DFT results

[PBEsol] Ga₂AlInO₆ (R3, rhombohedral), at 2 GPa: calculated band gap = 2.70 eV
[PBE+D3(BJ)] InGaAl2O6 (Pm) (remark: doubtful): hole mass (harmonic mean over directions) = 2.702 m_e
[MACE-MPA-0+D3(BJ) (machine-learned potential)] MgLa₂O₄ (I4/mmm, tetragonal), +2.25% shear strain between [110] and [001]: energy relative to the unstrained cell = 1.599 meV/atom, shear stress = 1.694 GPa
[SevenNet-l3i5 (machine-learned potential)] CdZnO₂ (P3m1, trigonal): energy of formation = -1.18 eV per atom
[optB86b-vdW] K2Li8TaNbO10 (P1), +1.6% biaxial strain in the (010) plane, other dimensions held (remark: doubtful): hole mass (harmonic mean over directions) = 2.342 m_e
[r2SCAN] MgLu2O4 (I4/mmm): density = 9.054 g/cm³, mean distance to the nearest neighbour = 2.003 Å, lattice constant a = 3.730 Å, lattice constant c = 11.56 Å, mean distance from the Lu site to its 9 nearest neighbours = 2.513 Å
[revPBE] BaSrZr2O6 (Amm2), started as Cm: energy relative to the Amm2 structure = 0.00 meV/atom
[HSE06@PBE] MgCd₃Te₄ (Cm, monoclinic), -1.2% biaxial strain in the (010) plane: calculated smallest direct gap = 1.894 eV
[PET-MAD-S 1.6 (machine-learned potential)] Cs₂AuF₄ (I4/mmm, tetragonal): lowest optical phonon at the zone centre (negative if imaginary) = 51.02 cm⁻¹
[HSE06@PBE] Zn2STe (P3m1): calculated smallest direct gap = 1.085 eV
[r2SCAN] Li₂CdSn (P-6m2, hexagonal): energy of formation = 0.04 eV per atom
[PBEsol] RuCo2NiSi8 (P4/mmm), at 4 GPa: lattice constant a = 5.319 Å, lattice constant c = 5.475 Å, density = 5.386 g/cm³, mean distance to the nearest neighbour = 2.302 Å, shortest distance from Co to its first shell of neighbours = 2.290 Å, longest distance from Co to its first shell of neighbours = 2.290 Å
[PBE+D3] cubic perovskite potassium magnesium hydride, -0.75% biaxial strain in the (001) plane: volume = 12.8 Å³ per atom [lab value: unstrained KMgH3 (Pm-3m): volume 13.04 Å³/atom (diffraction)]
[AM05] B1 titanium(IV) carbide: density of states within about 0.2 eV of the Fermi level = 0.151 states/eV per atom, mean Fermi velocity = 5.610 10⁵ m/s
[SCAN] B2 NiGa: density of states within about 0.2 eV of the Fermi level = 0.415 states/eV per atom, mean Fermi velocity = 7.107 10⁵ m/s
[MACE-MPA-0 (machine-learned potential)] Hf5C4N (R-3m): lowest optical phonon at the zone centre (negative if imaginary) = 74.00 cm⁻¹
[PBE] LiBeAs (P4/nmm), -1% uniaxial strain along [100]: calculated band gap = 0.91 eV
[r2SCAN] Ni₂AsBr (P-6m2, hexagonal): density of states within about 0.2 eV of the Fermi level = 0.799 states/eV per atom, mean Fermi velocity = 2.887 10⁵ m/s
[WC] MgZn₂Te₃ (P3m1, trigonal): calculated smallest direct gap = 1.281 eV
[PBEsol] ScLuAl2O6 (P-3m1), at 5 GPa: lattice constant a = 3.261 Å, lattice constant c = 11.36 Å, density = 5.870 g/cm³, mean distance to the nearest neighbour = 1.903 Å, mean distance from the Sc site to its 6 nearest neighbours = 2.116 Å
[PET-OMAD-S (machine-learned potential)] LiGe2C4 (Amm2) (remark: doubtful: it relaxed to a cell whose proportions differ from the given one's by over 8%): volume = 11.6 Å³ per atom
[GW (G0W0 from PBE)] Zn₃S₂Se (P3m1, trigonal), at 1.5 GPa: calculated band gap = 2.51 eV
[MACE-MPA-0 (machine-learned potential)] NaLiCo2O4 (P2/m): volume = 9.2 Å³ per atom
[PBEsol] Zn3SeTe2 (P3m1): volume = 26.1 Å³ per atom